Calculated properties

Formula; Symmetry; Case; Functional; Remark; Result; observed
CrAlH6; R-3, no. 148; -; PBEsol; -; "elastic constant C44 42.11 GPa; maximum local spin moment 2.267 μ_B; Poisson's ratio (Voigt–Reuss–Hill average) 0.151; v_L (polycrystal) 5.930 km/s; polycrystalline transverse sound velocity 3.802 km/s; Debye temperature from elastic wave velocities 629.1 K"; -
CaCuP; P6_3/mmc, no. 194; -; r2SCAN; -; "density 4.054 g cm⁻³; avg. NN distance r_NN 2.560 Å; lattice parameter a 4.014 Å; unit-cell parameter c 7.901 Å; ⟨d⟩ from the Cu site to its 3 NNs 2.318 Å"; a = 4.056, c = 7.805 Å (powder XRD)
MgHgTe2; I-42d, no. 122; -; PBEsol; -; minimum optical phonon frequency ω_min at the Γ point (imaginary modes negative) 25.54 cm-1; -
Ba2RuAlO6; Fm-3m, no. 225; under +1.5% shear between [110] and [001]; HSE06; "not the ground state; without LO-TO splitting"; highest-frequency Γ mode without LO–TO splitting 750 cm-1; -
ScGaAlN3; Imm2, no. 44; 5 GPa; GW (G0W0 from r²SCAN); -; calculated band gap 3.10 eV; -
Hg2Zn3S5; R3m, no. 160; -; r2SCAN; -; minimum optical phonon frequency ω_min at the Γ point (imaginary modes negative) 21.77 cm-1; -
S; Cmcm, no. 63; 8 GPa; SCAN+rVV10; -; calculated band gap 0.43 eV; S (Fddd) at ambient pressure: band gap 2.6 eV (300 K)
AcKSe2; R-3m; on the lattice of AcTlSe2; HSE06+BSE; -; "binding energy of the first direct exciton 0.480 eV; photon energy of the first optically allowed exciton resonance 3.083 eV; RI at 589 nm (incl. excitons) 2.505"; -
TiPd2Cu; I4/mmm, no. 139; -; r2SCAN; -; formation energy from the elements -0.54 eV/atom; -
RhPtZnSn; Pmmm, no. 47; -; r2SCAN; doubtful; ⟨v_F⟩ 9.084 10⁵ m/s; -
YAu2Si2; I4/mmm, no. 139; under +2.25% shear between [110] and [001]; PBEsol; without LO-TO splitting; highest-frequency Γ mode without LO–TO splitting 489 cm-1; -
Sn7Si3; R3m, no. 160; -; PBEsol; without LO-TO splitting; highest-frequency Γ mode without LO–TO splitting 431 cm-1; -
Mg2GaBiO6; R3, no. 146; -3% equibiaxial strain in (10-10); r2SCAN; without LO-TO splitting; highest-frequency Γ mode without LO–TO splitting 678 cm-1; -
Ta3Ir2In3; P-62m, no. 189; -; SevenNet-l3i5 (machine-learned potential); doubtful: it relaxed to a cell whose proportions differ from the given one's by over 8%; minimum optical phonon frequency ω_min at the Γ point (imaginary modes negative) -55.07 cm-1; -
ZrSnPtSe6; Cm, no. 8; -; optPBE-vdW; -; formation energy from the elements -0.67 eV/atom; -
SnMo2CGe2; I-4m2, no. 119; -; LDA; -; formation energy from the elements 0.45 eV/atom; -
MnAl2Te4; I-42m, no. 121; -; HISS; -; calculated band gap 2.36 eV; -
Ag2HgSnS2TeSe; Cm, no. 8; -; HSE06; -; electron effective mass 0.09 m_0; -
Hg2Be4S3Se3; P3m1, no. 156; -; r2SCAN; without LO-TO splitting; highest-frequency Γ mode without LO–TO splitting 645 cm-1; -
Ga5C3N; P6_3mc, no. 186; -; PET-MAD-S 1.6 (machine-learned potential); -; minimum optical phonon frequency ω_min at the Γ point (imaginary modes negative) 51.31 cm-1; -
Cs2LiSbCl6; Fm-3m, no. 225; -; PET-OMat-S+D3(BJ) (machine-learned potential); -; cell volume per atom 28.7 Å3/atom; -
Sr2PdPtBi2; Pc, no. 7; -; r2SCAN; -; formation energy from the elements -0.83 eV/atom; -
Sr8SbAs3; Amm2, no. 38; -; r2SCAN; -; "density 4.243 g cm⁻³; avg. NN distance r_NN 3.217 Å; lattice parameter a 6.925 Å; unit cell dimension b 6.923 Å; unit-cell parameter c 17.10 Å; average distance between Sb and its 9 nearest neighbours 3.461 Å"; -
HfAlSe; P4/nmm; -; HISS; -; calculated band gap 0.00 eV; -
Pd2CuSn; I4/mmm, no. 139; under biaxial strain of -4.5% in the (010) plane, other dimensions fixed; TM; -; "DOS near E_F (about ±0.2 eV) 0.355 states/eV per atom; ⟨v_F⟩ 8.264 10⁵ m/s; E_strained − E_unstrained 86.70 meV per atom; mean in-plane normal stress in the tension-positive convention -22.39 GPa"; -
YScInN3; Imm2, no. 44; -; r2SCAN; -; cell volume per atom 13.0 Å3/atom; -
Zn2Sc3InO8; R-3m, no. 166; -; r2SCAN; without LO-TO splitting; highest-frequency Γ mode without LO–TO splitting 624 cm-1; -
Ag2PbSiTe4; I-42m, no. 121; using the Ag2CdSiTe4 cell parameters; PBEsol; -; minimum optical phonon frequency ω_min at the Γ point (imaginary modes negative) -34.87 cm-1; -
Sn2Ge5C; Cmm2; +1.6% biaxial strain in the (100) plane; LDA; -; minimum optical phonon frequency ω_min at the Γ point (imaginary modes negative) 67.46 cm-1; -
Cu3P; Pm-3m, no. 221; -; SevenNet-l3i5 (machine-learned potential); -; cell volume per atom 20.7 Å3/atom; Cu3P (P63cm): volume 12.61 Å³/atom (diffraction)
Sc2RuNi; Fm-3m, no. 225; -; vdW-DF-C09; -; cell volume per atom 15.5 Å3/atom; -
RuPt5; C2/m, no. 12; -; PET-MAD-S 1.6 (machine-learned potential); -; formation energy from the elements 0.02 eV/atom; -